DFT results

When ReO3-type scandium(III) fluoride is calculated with DFT-r2SCAN, the net magnetization is 0.00 μ_B/atom. When Se incorporated on the I sublattice in SrSI (C2/m, #12) is calculated with r2SCAN+rVV10, against HSE06's band edges, the donor ionisation energy (EC − ED) is 2.77 eV, the EA − EV is 0.99 eV and the depth of the defect's deepest level from the nearer band edge is 0.99 eV. When Ca3EuO4 (R-3m) is calculated with r2SCAN+rVV10, the density is 4.91 g/cm³, the E_hull (compound itself excluded from the hull) is 23 meV/atom, the cohesive energy per atom is 5.77 eV atom⁻¹ and the DOS at EF is 0.17 per eV per atom. When In3AlO6 (Ia-3) is calculated with DFT-HSE06, the calculated Eg is 3.14 eV. Experiment gives Mn2Pd3 (phase not stated) an ordered moment of 4.1 μB (for Mn, neutron diffraction). When Mn2Pd3 (Cmmm) is calculated with DFT-r2SCAN, the site magnetic moment (max.) is 4.15 μB, the μ_0M_s is 0.00 T, the magnitude of the spin polarisation P at the Fermi energy is 0.00 % and the energy gain of the FM state over the most stable alternative spin configuration is -137 meV per magnetic atom. When InZn3CuS5 (C222_1, #20) is calculated with DFT-HSE06, the calculated Eg is 2.18 eV. We ran DFT-r2SCAN on GaZr4N2 (P6_3/mmc, #194) and found that its mean atomic volume is 16.3 Å³/atom. When a (1 0 2) slab of MoNb2Ti3 (P2_1/m, #11) is calculated with DFT-r2SCAN, the work function is 3.41 eV. We ran derived from HSE06, and from the study of doping limits (r2SCAN, against HSE06's band edges) on CuGa5Se8 (P-42m) and found that its doping-limit window width is 0.84 eV. When La incorporated on the Ca sublattice in Ti3CaO7 (Pnma, #62) is calculated with the study of a defect in HSE06 (with r2SCAN's lattice and size correction), the EC − ED (HSE06) is 0.39 eV and the HSE06 ionization energy of the deepest defect level, measured from the nearer band edge is 0.39 eV. Experimentally, AuSc (Pm-3m) has a volume of 19.14 Å³/atom (diffraction). We ran r2SCAN+rVV10 on B2 AuSc and found that its mean atomic volume is 19.1 Å³/atom. In the lab, Ca3Al2O6 (Pa-3) shows a Young's modulus of 145 GPa. We ran DFT-r2SCAN on Ca3Al2O6 (C3A) (R-3, #148) and found that its modulus of elasticity in shear is 57 GPa and its tensile modulus is 146 GPa. When a (11-20) slab of Ir2Ba3O9 (R-3c, #167) is calculated with DFT-r2SCAN, the surface energy is 0.64 J m-2. We ran DFT-HSE06 on Pb3ZrTi2O9 (Pmm2) and found that its calculated minimum direct band gap is 3.62 eV. When ZnGe15Si16S48 (P1, #1) is calculated with r2SCAN+D4, the density is 2.79 g/cm³ and the E_hull (compound itself excluded from the hull) is 33 meV/atom. We ran r2SCAN+U on ZnFeTiP3O12 (R3c, #161) and found that its net magnetization is 0.00 μ_B/atom. When In3AuSr (I4mm, #107) is calculated with DFT-r2SCAN, the modulus of elasticity in shear is 22 GPa and the tensile modulus is 57 GPa. We ran DFT-HSE06 on MnAsS3 (C2/m, #12) and found that its calculated Eg is 2.36 eV. When Pd4Ba3P4 (Pmmm, #47) is calculated with DFT-r2SCAN, the modulus of elasticity in shear is 37 GPa and the tensile modulus is 98 GPa. When a (0 0 1) slab of AlZn2Ti (P4/mmm, #123) is calculated with DFT-r2SCAN, the surface energy is 1.83 J m-2. When a (10-16) slab of InPd2La (P6_3/mmc, #194) is calculated with DFT-r2SCAN, the surface energy is 1.07 J m-2. We ran DFT-HSE06 on Ag2BaTe2 (Pnma, #62) and found that its calculated Eg is 1.47 eV. In the lab, SrBi2Ta2O9 (Cmc21) shows a band gap of 3.94 eV (photoconductivity). We ran DFT-HSE06 on paraelectric strontium bismuth tantalum oxide (I4/mmm, #139) and found that its calculated minimum direct band gap is 4.14 eV and its calculated Eg^SOC is 3.17 eV. We ran DFT-r2SCAN on a (0001) slab of eta-Hf3N2 and found that its surface energy is 2.63 J m-2. When TiCd31Se32 (Pm-3m, #221) is calculated with DFT-r2SCAN, the net magnetization is 0.00 μ_B/atom. We ran DFT-r2SCAN on a neutral missing As atom in osarsite (OsAsS) (As-rich) and found that its E_form is 3.96 eV. We ran r2SCAN+rVV10 on TaRaSe3 (P6_3/mmc, #194) and found that its modulus of elasticity in shear is 20 GPa and its tensile modulus is 53 GPa. We ran DFT-r2SCAN on a (1 1 1) slab of Ru2GdB2 (Fddd, #70) and found that its surface energy is 1.88 J m-2. Measurements on PdZr2 (I4/mmm) find a volume of 19.87 Å³/atom (diffraction). When MoSi2-type PdZr2 (I4/mmm, #139) is calculated with r2SCAN+rVV10, the mean atomic volume is 19.8 Å³/atom. We ran DFT-r2SCAN on a neutral missing Zn atom in ZnMg2Se2S (Cmc2_1, #36) (Zn-rich) and found that its E_form is 4.57 eV. When a (1 0 -1) slab of AlAu4Cu5 (P-1, #2) is calculated with DFT-r2SCAN, the surface energy is 1.23 J m-2. When a (0001) slab of Sn2Bi2S5 (P-3m1, #164) is calculated with band alignment in G0W0 (on r2SCAN's bands), the G0W0 ionization potential is 6.26 eV and the G0W0 electron affinity of the most stable surface is 5.44 eV.